Simulation summary

compound	symmetry	case	functional	result	expt.
orthorhombic O₂Ti	Pnma	-	PBE	cell parameter a 5.982 Å; cell parameter along the b axis 3.772 Å; lattice parameter c 9.066 Å; ρ 2.593 g/cm^3; mean NN distance 1.843 Å; shortest center-to-vertex distance in the Ti coordination polyhedron 1.788 Å	O2Ti (phase not stated): density 4.24 g/cm³ (ceramic, true density)
trigonal MoReS₂Te₂	P3m1	+1% biaxial strain in the (0001) plane	PBE+D3(BJ)	cell parameter a 3.310 Å; lattice parameter c 12.74 Å; ρ 8.260 g/cm^3; mean NN distance 2.507 Å; shortest center-to-vertex distance in the Mo coordination polyhedron 2.416 Å; largest Mo–ligand distance in the first coordination shell 2.709 Å	-
monoclinic Ag₆CrGeS₈	Pm	+2% biaxial strain in the (010) plane	PBEsol	cell parameter a 6.684 Å; cell parameter along the b axis 7.453 Å; lattice parameter c 6.855 Å; ρ 5.000 g/cm^3; mean NN distance 2.284 Å; shortest center-to-vertex distance in the S coordination polyhedron 2.086 Å	-
tetragonal ordered Cd₀.₂Zn₀.₈Se	I4̄m2	-	PBE	cell parameter a 4.106 Å; lattice parameter c 29.25 Å; ρ 5.176 g/cm^3; mean NN distance 2.505 Å	-
A15 PtTi₃	-	+3% uniaxial strain along [111]	PBE	cell parameter a 5.059 Å; ρ 8.698 g/cm^3; mean NN distance 2.594 Å; shortest center-to-vertex distance in the Ti coordination polyhedron 2.530 Å; largest Ti–ligand distance in the first coordination shell 3.158 Å; mean transverse strain ε_trans -0.963 %	unstrained PtTi3 (A15, Pm-3n): a = 5.034 Å
hexagonal F₉Mg₃MnRb	P6̄c2	-	PBE+U	cell parameter a 7.343 Å; lattice parameter c 11.40 Å	-
WMoO6	P4/nmm	-1.5% biaxial strain in the (001) plane	PBEsol	cell parameter a 5.223 Å; lattice parameter c 8.069 Å; ρ 5.670 g/cm^3; mean NN distance 1.802 Å; shortest center-to-vertex distance in the O coordination polyhedron 1.722 Å; largest O–ligand distance in the first coordination shell 1.883 Å	-
orthorhombic Cr₃O₈Si	Pmmm	+2.4% uniaxial strain along [001]	PBE	cell parameter a 2.831 Å; cell parameter along the b axis 6.243 Å; lattice parameter c 6.415 Å; ρ 4.571 g/cm^3; mean NN distance 1.868 Å; shortest center-to-vertex distance in the O coordination polyhedron 1.837 Å	-
orthorhombic CoGe₂O₆Tl₂	C222₁	-	PBE+U	cell parameter a 6.685 Å; cell parameter along the b axis 10.08 Å; lattice parameter c 11.09 Å	-
cubic BiF₁₂Fe₃	Im3̄m	-	PBE+U	cell parameter a 8.169 Å	-
orthorhombic AlCoCu₂	Immm	-	PBEsol	cell parameter a 2.785 Å; cell parameter along the b axis 3.992 Å; lattice parameter c 8.298 Å; ρ 7.668 g/cm^3; mean NN distance 2.434 Å; shortest center-to-vertex distance in the Cu coordination polyhedron 2.434 Å	-
rhombohedral C₂HfN₃Nb₄	R3m	-	PBEsol	cell parameter a 3.136 Å; lattice parameter c 38.43 Å; ρ 9.376 g/cm^3; mean NN distance 2.199 Å	-
trigonal ordered HgS₀.₅Te₀.₅	P3m1	-1% uniaxial strain along [0001]	PBEsol	cell parameter a 4.395 Å; lattice parameter c 7.132 Å; ρ 7.805 g/cm^3; mean NN distance 2.617 Å; shortest center-to-vertex distance in the Te coordination polyhedron 2.764 Å; largest Te–ligand distance in the first coordination shell 2.806 Å	-
orthorhombic ordered Hf₀.₃₇₅Ti₀.₆₂₅N	Pmmm	+0.8% uniaxial strain along [100]	PBE	cell parameter a 4.414 Å; cell parameter along the b axis 4.381 Å; lattice parameter c 8.757 Å; ρ 8.696 g/cm^3; mean NN distance 2.155 Å; shortest center-to-vertex distance in the Hf coordination polyhedron 2.156 Å	-
trigonal La₂LuO₆Y	P3m1	-0.5% uniaxial strain along [0001]	PBE	cell parameter a 3.802 Å; lattice parameter c 12.00 Å; ρ 7.048 g/cm^3; mean NN distance 2.314 Å; shortest center-to-vertex distance in the O coordination polyhedron 2.175 Å; largest O–ligand distance in the first coordination shell 3.118 Å	-
TiZr2Ta5Si4	Cmm2	-3% uniaxial strain along [010]	r²SCAN	cell parameter a 5.153 Å; cell parameter along the b axis 8.685 Å; lattice parameter c 8.806 Å; ρ 10.51 g/cm^3; mean NN distance 2.626 Å; shortest center-to-vertex distance in the Si coordination polyhedron 2.576 Å	-
orthorhombic IrO₅W	Amm2	-	r²SCAN	cell parameter a 3.780 Å; cell parameter along the b axis 3.930 Å; lattice parameter c 12.39 Å; ρ 8.225 g/cm^3; mean NN distance 1.894 Å; shortest center-to-vertex distance in the O coordination polyhedron 1.787 Å	-
Ga4SeS3	P3m1	-	PBE+D3(BJ)	cell parameter a 3.649 Å; lattice parameter c 15.58 Å; ρ 4.196 g/cm^3; mean NN distance 2.387 Å; shortest center-to-vertex distance in the Ga coordination polyhedron 2.366 Å; largest Ga–ligand distance in the first coordination shell 2.457 Å	-
RbCuFeF6	C2/c	-	PBE+U	cell parameter a 10.11 Å; cell parameter along the b axis 10.81 Å; lattice parameter c 7.103 Å; β (conventional cell) 131.5 deg	-
trigonal ordered SnSSe₀.₅Te₀.₅	P3m1	+2% biaxial strain in the (0001) plane	PBE+D3(BJ)	cell parameter a 3.866 Å; lattice parameter c 11.92 Å; ρ 5.467 g/cm^3; mean NN distance 2.723 Å; shortest center-to-vertex distance in the S coordination polyhedron 2.641 Å; largest S–ligand distance in the first coordination shell 2.651 Å	-
α-Bi₂O₃	P2₁/c	-	r²SCAN	cell parameter a 5.881 Å; cell parameter along the b axis 8.178 Å; lattice parameter c 7.497 Å; ρ 9.308 g/cm^3; mean NN distance 2.160 Å; β (conventional cell) 112.8 deg	a = 5.849, b = 8.164, c = 7.504 Å (alpha, monoclinic, 300 K, synchrotron powder XRD, on the paper's own axes), density 9 g/cm³ (bismite)
La2YAlO6	P4/mmm	at 5 GPa	PBE	cell parameter a 4.098 Å; lattice parameter c 7.875 Å; ρ 6.148 g/cm^3; mean NN distance 2.106 Å; average distance from the Y site to its 6 nearest neighbors 2.090 Å	-
Hf2WTiO8	Pm	-2.4% biaxial strain in the (001) plane	PBEsol	cell parameter a 4.656 Å; cell parameter along the b axis 2.998 Å; lattice parameter c 9.806 Å; ρ 8.695 g/cm^3; mean NN distance 1.984 Å; shortest center-to-vertex distance in the W coordination polyhedron 1.908 Å	-
trigonal Cd₂Ga₂O₅	P3̄m1	at 6 GPa	rev-vdW-DF2	cell parameter a 3.086 Å; lattice parameter c 12.22 Å; ρ 7.321 g/cm^3; mean NN distance 2.112 Å; shortest center-to-vertex distance in the Ga coordination polyhedron 1.911 Å; largest Ga–ligand distance in the first coordination shell 1.911 Å	-